With GGA-PBEsol, we obtain for Pb3Si (P3m1) a V/N of 34.9 A^3/atom.

Calculations on GeAs2CSe5 (P3m1) with rev-vdW-DF2 yield a V/N of 20.6 A^3/atom.

Calculations on silicon carbide (P-6m2) with rVV10 yield a V/N of 17.4 A^3/atom. Experimentally, SiC (R3m) has a volume of 10.36 Å³/atom (diffraction).

Calculations on Ni4AuCuSn2 (R-3m) with LDA yield a V/N of 13.2 A^3/atom.